Benchmark for full-Heusler Co2TiGa

### Formation energy
| source | value | notes |
|---|---|---|
| optB86b-vdW | -0.535 eV/atom | calculated |
| r²SCAN | -0.509 eV/atom | calculated |
| DFT-LDA | -0.601 eV/atom | calculated |
| PBE0 | -0.566 eV/atom | calculated |
| PET-OMat (a learned potential that was trained on PBE), at its own relaxed structure and not DFT's | -0.521 eV/atom | calculated |
| HSE | -0.541 eV/atom | calculated |
| MACE-MPA-0 (a learned potential that was trained on PBE), at its own relaxed structure and not DFT's | -0.528 eV/atom | calculated |
| HSE06+D3 | -0.614 eV/atom | calculated |
| MS2 | -0.585 eV/atom | calculated |
| GGA-PBEsol | -0.563 eV/atom | calculated |
| GGA-PBE | -0.516 eV/atom | calculated |
| r²SCAN+D3 | -0.537 eV/atom | calculated |
| r²SCAN+rVV10 | -0.522 eV/atom | calculated |
| BEEF-vdW | -0.483 eV/atom | calculated |
| experiment | -217 kJ/mol, or -0.562 eV per atom | formation enthalpy, give or take 0.027, at 298 K, by direct synthesis calorimetry |
| experiment | -216.8 kJ/mol, or -0.5617 eV/atom | formation enthalpy, powder, 298 K, high-temperature direct synthesis calorimetry |